Simulation summary

Task: estimate the PET-MAD-S 1.6 (machine-learned potential) result for orthorhombic La2Pt2SiGe3 (space group Amm2).
Answer: volume 20.8 Å³/atom

Q: What does DFT (PBEsol) give for hexagonal Y2CuAl3 (space group P63/mmc)?
A: The volume is 18.8 Å³/atom.

Q: What does PET-MAD-S 1.6 (machine-learned potential) give for hexagonal LaRu (space group P63/mmc)?
A: The volume is 25.2 Å³/atom.

Task: estimate the DFT (r2SCAN) result for tetragonal BaMg2As2 (space group I4/mmm).
Answer: volume 25.9 Å³/atom

Task: estimate the PET-MAD-S 1.6 (machine-learned potential) result for orthorhombic HfTi2C (space group Cmmm).
Answer: volume 15.3 Å³/atom

Task: estimate the SevenNet-l3i5 (machine-learned potential) result for hexagonal SrTiSn3 (space group P63/mmc).
Answer: volume 26.5 Å³/atom

Q: What does DFT (r2SCAN) give for Rb2BaSn2Se4 (space group C2/m)?
A: The volume is 34.8 Å³/atom.

Task: estimate the DFT (PBEsol) result for orthorhombic SrCo2O3 (space group Cmmm) (remark: doubtful: it relaxed to a cell whose proportions differ from the given one's by over 8%).
Answer: volume 12.7 Å³/atom

Q: What does DFT (PBEsol) give for orthorhombic Ra2PdO3 (space group Immm)?
A: The volume is 18.3 Å³/atom.

Task: estimate the DFT (r2SCAN) result for wolframite-type GaNbO4.
Answer: volume 10.6 Å³/atom
In the lab, GaNbO4 (C2) shows a volume of 12.59 Å³/atom (diffraction).

Q: What does DFT (PBEsol) give for monoclinic Ag4Zn2Ga5 (space group C2/m)?
A: The volume is 16.3 Å³/atom.

Task: estimate the DFT (PBEsol) result for Ni3Fe5 (space group Cmmm).
Answer: volume 10.8 Å³/atom

Task: estimate the DFT (PBEsol) result for Ru2Rh2NiAl5 (space group P4mm).
Answer: volume 12.9 Å³/atom

Task: estimate the PET-OMat-S (machine-learned potential) result for cubic Fe4Co8In3Ga (space group Pm-3m).
Answer: volume 12.9 Å³/atom

Task: estimate the r2SCAN+D3(BJ) result for ErSeI (space group Pmmn) (remark: not the ground state).
Answer: volume 34.5 Å³/atom

Q: What does DFT (r2SCAN) give for tetragonal SrPdNiSb2 (space group P4/nmm)?
A: The volume is 22.2 Å³/atom.

Task: estimate the DFT (PBEsol) result for orthorhombic CoRuPt2Ni3 (space group Imm2).
Answer: volume 12.3 Å³/atom

Q: What does hybrid DFT (HSE06) give for rhombohedral GaAl3BAs5 (space group R3m)?
A: The volume is 21.1 Å³/atom.

Q: What does DFT (r2SCAN) give for NaHoS2 (space group R-3m) (remark: not the ground state)?
A: The volume is 22.4 Å³/atom.
Experiment gives it a volume of 22.39 Å³/atom (293 K, diffraction).

Q: What does DFT (r2SCAN) give for rhombohedral InAl3BAs5 (space group R3m)?
A: The volume is 22.2 Å³/atom.

Q: What does N12 give for tetragonal Ir8Ni (space group I4/mmm)?
A: The volume is 13.8 Å³/atom.

Q: What does MACE-MPA-0 (machine-learned potential) give for tetragonal Ru4CoAu4 (space group I4/mmm)?
A: The volume is 15.4 Å³/atom.

Q: What does DFT (r2SCAN) give for orthorhombic Sb2Te3 (space group Fdd2) (remark: doubtful: it relaxed to a cell whose proportions differ from the given one's by over 8%)?
A: The volume is 35.5 Å³/atom.
Experiment gives Sb2Te3 (R-3m) a volume of 31.24 Å³/atom (diffraction).

Q: What does r2SCAN+rVV10+SOC give for rhombohedral Rb5AgAs2 (space group R-3m)?
A: The volume is 35.2 Å³/atom.